| crystal | space group | system | functional | remark | result | experimental value |
|---|---|---|---|---|---|---|
| Mg2ZnCd2O5 | Cm | - | MACE-MPA-0 (machine-learned potential) | - | energy of formation -1.86 eV/atom | - |
| Ge2SSe | Pmc21 | sheet, 4 layers | PBE+rVV10L | - | hole mass (harmonic mean over directions) 0.579 m_e | - |
| β-tin Si | I41/amd | (001) surface, 6.6 Å film | CHGNet 0.3.0 (machine-learned potential) | - | surface energy 0.41 J/m2 | Si (Fd-3m): surface energy = 1.24 J/m² |
| (11-20) Zr2N2S surface | P63/mmc, hexagonal | 7.1 Å slab | DFT-PBE | - | ionization energy 5.52 eV | - |
| SnZnS2 | - | sheet | HSE06@PBE | doubtful | ionization energy 6.58 eV | - |
| B11 TiAg | P4/nmm | (100) surface, 4.3 Å film | DFT-r2SCAN | - | calculated band gap 0.00 eV | - |
| lutetium dihydride (LuH2) | I4/mmm, tetragonal | neutral hydrogen vacancy defect, biaxially strained by -2% in the (001) plane, cell of 24 atoms | DFT-PBEsol | - | mean outward shift of the defect site's first shell of neighbours 0.001 Å; largest shift of a host atom 0.018 Å | - |
| (010) ordered Ge0.5Sn0.5O2 surface | Cmmm, orthorhombic | 6.6 Å slab | HSE06@PBE | - | ionization energy 9.04 eV | - |
| (11-20) ordered Sc0.5Al0.5N surface | P3m1, trigonal | 8.3 Å slab | DFT (LDA) | doubtful: it includes the strain energy of another functional's geometry | surface energy 1.72 J/m2 | - |
| Pb3Sn2Se3S2 | Cm, monoclinic | - | LAK | doubtful: it includes the strain energy of another functional's geometry | energy of mixing from Pb3Sn2S5 and Pb3Sn2Se5 in the C2/m structure -15.20 meV/atom | - |
| PtTe2 | P-3m1 | - | LDA (VWN) | - | density of states within about 0.4 eV of the Fermi level 0.392 states/eV per atom | - |
| monoclinic technetium(IV) oxide | - | - | DFT-PBEsol | - | lattice constant a 5.436 Å; lattice constant b 4.750 Å; lattice constant c 5.497 Å; density 6.921 g/cm³; mean distance to the nearest neighbour 1.941 Å; β of the conventional cell 118.5 ° | a = 5.689, b = 4.755, c = 5.519 Å (neutron powder diffraction, on the paper's own axes), density = 6.9 g/cm³ |
| VSe2 | P-3m1 | - | PBE+D3(BJ) | not the ground state | volume 18.8 Å³/atom | - |
| FeSi-type ruthenium monosilicide | - | - | DFT (LDA) | - | calculated band gap 0.21 eV | band gap = 0.26 eV (electrical transport) |
| Hf2TiZrO8 | P-42m | - | SevenNet-l3i5 (machine-learned potential) | - | energy of formation -3.33 eV/atom | - |
| (100) ordered PdGe0.5Si0.5 surface | P21, monoclinic | 9.8 Å slab | DFT-r2SCAN | - | work function 4.60 eV | - |
| PtCu3Al6 | P3m1 | neutral Cu vacancy (site 2 of 3), 30-atom cell, from the pure elements | DFT-r2SCAN | - | defect formation energy 0.51 eV | - |
| wurtzite GaP | P63mc | (11-20) surface, 15.3 Å film | HSE06@PBE | - | electron affinity 3.63 eV | GaP (F-43m): electron affinity = 4 eV (300 K) |
| Al5In3Ga4Te2Se10 | - | 2D form | DFT-PBEsol | - | energy of formation -0.51 eV/atom | - |
| CuAgI2 | P-4m2, tetragonal | - | WC | - | highest zone-centre vibration of the computed cell 160.6 cm⁻¹ | - |
| (11-20) InGa2AlSb4 surface | R3m, rhombohedral | 6.6 Å slab | r²SCAN+rVV10 | - | electron affinity 4.64 eV | - |
| zinc-blende ZnS | F-43m | neutral S vacancy, 32-atom cell, Zn-rich | DFT-r2SCAN | - | defect formation energy 2.21 eV | - |
| Ta2CN | P4/mmm, tetragonal | - | rev-vdW-DF2 | - | density of states within about 0.4 eV of the Fermi level 0.365 states/eV per atom | - |
| NaScO2 | R-3m, rhombohedral | lead substituting for sodium, +4.5% biaxial strain in the (0001) plane, 1/7 doping | DFT-HSE06 | - | calculated widest gap near the Fermi level 3.910 eV; calculated gap between filled and empty levels 0.000 eV; net spin moment of the cell 1 μB; largest spin moment on one atom 0.191 μB | - |